DFT results

Within GGA-PBEsol, rock-salt BaS (space group Fm-3m, cubic) is found to have a lattice constant a of 6.332 Å. In the lab, BaS (Fm-3m) shows a = 6.37 Å (rocksalt, 298 K).
Within G0W0 from r2SCAN, marcasite-type OsP₂ (structure relaxed at the r²SCAN level) is found to have a theoretical least direct gap of 1.51 eV.
Na₂CdGe₂S₆ (space group Cc, monoclinic) (structure relaxed at the r²SCAN level) was studied in DD-r2SCANH with spin-orbit coupling, where its theoretical band gap equals 4.25 eV.
BiCuOSe (space group P4/nmm, tetragonal) was studied in revPBE, where its isotropic shear modulus equals 25.9 GPa, its isotropic Young's modulus equals 69.1 GPa, its isotropic Poisson's ratio equals 0.333, its elastic constant C11 equals 127 GPa, its elastic constant C12 equals 52.0 GPa and its elastic constant C13 equals 47.7 GPa. Measurements on it find a Young's modulus of 76.5 GPa (298 K) and a Poisson's ratio of 0.25 (298 K).
Sr(NO₃)₂ (space group Pa-3, cubic) was studied in vdW-DF2, where its elastic constant C33 equals 43.2 GPa, its elastic constant C44 equals 16.4 GPa and its elastic constant C66 equals 16.4 GPa. When it is measured, the C44 is 15.9 GPa (293 K, ultrasonic).
Within r2SCAN+rVV10, A15 V3Ge (space group Pm-3n) is found to have a cohesive energy of 5.12 eV per atom.
Within evGW0, villiaumite (NaF) (structure relaxed at the r²SCAN level) is found to have a theoretical least direct gap of 12.44 eV. In the lab, it shows a band gap of 11.5 eV (approximate).
LaPO₄ (space group P2₁/c, monoclinic) was studied in HSE, where its isotropic shear modulus equals 52.2 GPa, its isotropic Young's modulus equals 135 GPa, its isotropic Poisson's ratio equals 0.297, its elastic constant C11 equals 245 GPa, its elastic constant C12 equals 73.4 GPa and its elastic constant C13 equals 71.6 GPa. When LaPO4 (P21/c) is measured, the shear modulus is 58 GPa (polycrystal), the Young's modulus is 133 GPa (polycrystal) and the Poisson's ratio is 0.28 (monazite).